DFT-PBEsol predicts that CaP₂Rh₂ (I4/mmm) has a mass per unit volume of 6.686 g cm⁻³, an average nearest-neighbor distance of 2.450 Å, a cell length a of 3.982 Å, a unit cell dimension c of 9.645 Å and an average nearest-neighbor distance at the 20-coordinate Ca site of 3.231 Å. Experiment gives it a = 4.018, c = 9.655 Å (ThCr2Si2-type collapsed tetragonal, single crystal, X-ray diffraction). DFT-PBEsol predicts that KO₂Y (R3̄m) has a mass per unit volume of 4.219 g cm⁻³, an average nearest-neighbor distance of 2.411 Å, a cell length a of 3.437 Å, a unit cell dimension c of 18.46 Å and an average nearest-neighbor distance at the 3-coordinate O site of 2.292 Å. As measured, KO2Y (R-3m) has a = 3.47, c = 18.6 Å (α-NaFeO2 type).